DFT results

* hafnium molybdenum boride (HfMoB₄) in P6/mmm, #191: DFT-r2SCAN mean atomic volume 9 Å³ per atom
* Ca₃ThTl₂Pb₆ intermetallic in P-3m1, #164: r²SCAN+rVV10 mean atomic volume 31 Å³ per atom
* Sc4Ir8GaAl2Sn in P4/mmm: DFT-PBEsol mean atomic volume 15 Å³ per atom
* cesium lead germanide (Cs₂PbGe) in I-4c2, #120: DFT-r2SCAN mean atomic volume 44 Å³ per atom
* LiSiB₆ in Imma, #74: r²SCAN+rVV10 mean atomic volume 9 Å³ per atom
* yttrium ruthenium boride (YRu₃B₂) in P6/mmm, #191: r²SCAN+rVV10 mean atomic volume 13 Å³ per atom [measured: volume 13.13 Å³/atom (diffraction)]
* orthorhombic perovskite CdTiO₃ in Pnma, #62: r²SCANh mean atomic volume 11 Å³ per atom [measured: CdTiO3 (Pna21): volume 11.03 Å³/atom (diffraction)]
* Ag₂Zn₂GeSiTe₆ in P2₁, #4: DFT-r2SCAN mean atomic volume 31 Å³ per atom
* BaGa(BO₃)F₂ in P6₃/m, #176: r²SCAN+rVV10 mean atomic volume 12 Å³ per atom [measured: volume 12.54 Å³/atom (diffraction)]
* minium (Pb₃O₄): DFT-r2SCAN mean atomic volume 19 Å³ per atom [measured: volume 18.20 Å³/atom (293 K, diffraction)]
* copper niobium molybdenum telluride (CuNbMoTe₄) in Pbcm, #57: DFT-HSE06 mean atomic volume 24 Å³ per atom
* Sb₄Se₃ in R-3m, #166: rev-vdW-DF2 mean atomic volume 28 Å³ per atom
* YCoTe in F-43m: DFT-r2SCAN mean atomic volume 21 Å³ per atom
* NaAu intermetallic in Fm-3m, #225: DFT-HSE06 mean atomic volume 27 Å³ per atom
* Se5S in C2: DFT-r2SCAN mean atomic volume 29 Å³ per atom
* AuSiAs in R-3, #148: HSE06+D3 mean atomic volume 21 Å³ per atom
* CdAl₄P₄S in I-4, #82: DFT-r2SCAN mean atomic volume 21 Å³ per atom
* LiZrPtTl intermetallic in F-43m, #216: r²SCAN+rVV10 mean atomic volume 17 Å³ per atom
* Y5Bi2O6F9 in C2: DFT-r2SCAN mean atomic volume 14 Å³ per atom
* tantalum tungsten carbide (Ta₂WC₃) in P6₃/mmc, #194: DFT-r2SCAN mean atomic volume 11 Å³ per atom
* NdAsSe in Amm2: r²SCAN+rVV10 mean atomic volume 24 Å³ per atom
* palladium telluride (Pd₂Te₃) in R-3m, #166: r²SCAN+rVV10 mean atomic volume 24 Å³ per atom
* LiSc₂Ag intermetallic in F-43m, #216: DFT-r2SCAN mean atomic volume 19 Å³ per atom
* Ge₂As₃P in Pmm2, #25: DFT-HSE06 mean atomic volume 26 Å³ per atom